DFT results

Q: What does LDA give for α-V2O5 (uniaxial ε_[010] = +4.5%, ε⊥ = 0)?
A: The computed bandgap energy is 1.79 eV.
In the lab, unstrained V2O5 (Pmmn) shows a band gap of 2.1 eV.

Q: What does MACE-MPA-0 (machine-learned potential) give for B3AlN3As (No. 8)?
A: The θD from elastic constants is 761.2 K.

Task: estimate the r²SCAN result for NbAl (No. 194).
Answer: bulk elastic modulus 149 GPa

Q: What does r2SCAN+D3(BJ)-ATM give for Fr2K2OCl2 (No. 139)?
A: The formation energy from the elements is -1.81 eV/atom.

Task: estimate the LDA result for Li2CdSiSeS2Te (No. 1) (remark: doubtful: it includes the strain energy of another functional's geometry).
Answer: formation energy from the elements -0.83 eV/atom

Q: What does rMS-RPBEl give for infinite-layer CaCuO2 (uniaxial strain ε = +1.5% along [110])?
A: The volume is 12.3 Å^3/atom.

Task: estimate the GAM result for Rb2Zn2OSeS (No. 8).
Answer: ⟨ε∞⟩ 4.281 and directionally averaged long-wavelength refractive index 2.069

Task: estimate the HSE06 result for CaGe (Cmcm) (+3% biaxial strain in the (001) plane, other dimensions held).
Answer: density of states within about 0.2 eV of the Fermi energy 0.319 states/eV per atom, E(ε) − E(0) 15.62 meV/atom and average of the two in-plane principal stresses (tension taken as positive) 3.063 GPa

Q: What does r²SCAN give for In4AlAs4Sb (R3m) (on the lattice of In4AlP4Sb)?
A: The average nearest-neighbor distance is 2.544 angstrom and the average distance from the As site to its 4 nearest neighbors is 2.552 angstrom.

Task: estimate the PBEsol result for YSc3In2N6 (No. 10).
Answer: hole effective mass mh* harmonically averaged over directions 0.345 m_e, GH 122.8 GPa, Young's modulus (Voigt–Reuss–Hill average) 303.0 GPa, isotropic Poisson ratio (VRH) 0.234 and longitudinal sound velocity vl (polycrystalline) 7.604 km/s

Task: estimate the r2SCAN+D3(BJ)-ATM result for Mg2LiCuV2O8 (No. 38).
Answer: ⟨ε∞⟩ 4.442 and directionally averaged long-wavelength refractive index 2.108

Q: What does HSE06 give for LaMn2Ga2 (No. 139) (remark: not the ground state)?
A: The formation energy from the elements is -0.44 eV/atom.

Q: What does PBEsol give for MoGe (No. 221) (at the lattice parameters of MoSi) (remark: doubtful)?
A: The average Fermi velocity is 4.331 10⁵ m/s.

Q: What does r²SCAN give for AgAuIn2 (No. 164) (at the lattice parameters of PdAuIn2)?
A: The computed bandgap energy is 0.00 eV.

Task: estimate the HISS result for In3Ga2AlP6 (P-4m2).
Answer: computed bandgap energy 2.44 eV

Task: estimate the PBEsol result for Ba2SrSiO5 (No. 140).
Answer: formation energy from the elements -2.94 eV/atom

Task: estimate the SCAN result for NiSiO3 (No. 148) (uniaxial strain ε = -1.5% along [0001]).
Answer: largest atomic spin magnetic moment 1.684 μB

Task: estimate the PBEsol result for WFe4 (No. 69) (remark: doubtful: it relaxed to a cell whose proportions differ from the given one's by over 8%).
Answer: net spin moment 1.67 Bohr magnetons per atom

Task: estimate the vdW-DF2 result for Mg2NiAu (No. 225).
Answer: computed bandgap energy 0.00 eV

Q: What does Stillinger-Weber (force field) give for Zn6S3Se2Te (No. 156)?
A: The volume is 22.5 Å^3/atom.

Q: What does rigid-ion Morse (force field) give for CaZnO2 (No. 63)?
A: The volume is 12.4 Å^3/atom.

Q: What does N12-SX give for BaPbF4 (P4/mmm)?
A: The computed smallest direct gap is 6.524 eV.

Task: estimate the HSE06 result for Ba2CaH6 (No. 164).
Answer: computed smallest direct gap 3.445 eV

Q: What does r2SCAN+D3(BJ) give for BiSbSSe2 (C2/m)?
A: The formation energy from the elements is -0.36 eV/atom.

Task: estimate the PBEsol result for VIr (No. 221).
Answer: density of states within about 0.2 eV of the Fermi energy 1.576 states/eV per atom, average Fermi velocity 3.036 10⁵ m/s, spin polarisation in the vicinity of the Fermi level 32.17 % and largest atomic spin magnetic moment 1.113 μB

Task: estimate the PET-MAD-S 1.6+D3(BJ) (machine-learned potential) result for Cd2Al2S2Se3 (No. 164).
Answer: lowest ω_opt(Γ) (< 0 if imaginary) 37.25 cm-1

Task: estimate the SevenNet-0 (machine-learned potential) result for Cu2HgPbS4 (I-42m) (at 4 GPa).
Answer: volume 21.6 Å^3/atom

Task: estimate the M05 result for Mg2NF (I41/amd).
Answer: computed bandgap energy 4.69 eV

Q: What does MS2 give for GaAsTe2 (R-3m)?
A: The density of states within about 0.2 eV of the Fermi energy is 0.209 states/eV per atom and the average Fermi velocity is 5.635 10⁵ m/s.

Task: estimate the r2SCAN+D3(BJ)-ATM result for ZrGa2-type TiAl2 (under biaxial strain of -3% in the (100) plane).
Answer: volume 14.9 Å^3/atom
In the lab, unstrained TiAl2 (Cmmm) shows a volume of 16.09 Å³/atom (diffraction).

Q: What does vdW-DF3-opt1 give for Zr4CN3 (No. 38)?
A: The density of states within about 0.2 eV of the Fermi energy is 0.655 states/eV per atom.

Q: What does WC give for Ba2Cu2HfSe3S2 (No. 12) (remark: doubtful: it includes the strain energy of another functional's geometry)?
A: The formation energy from the elements is -1.44 eV/atom.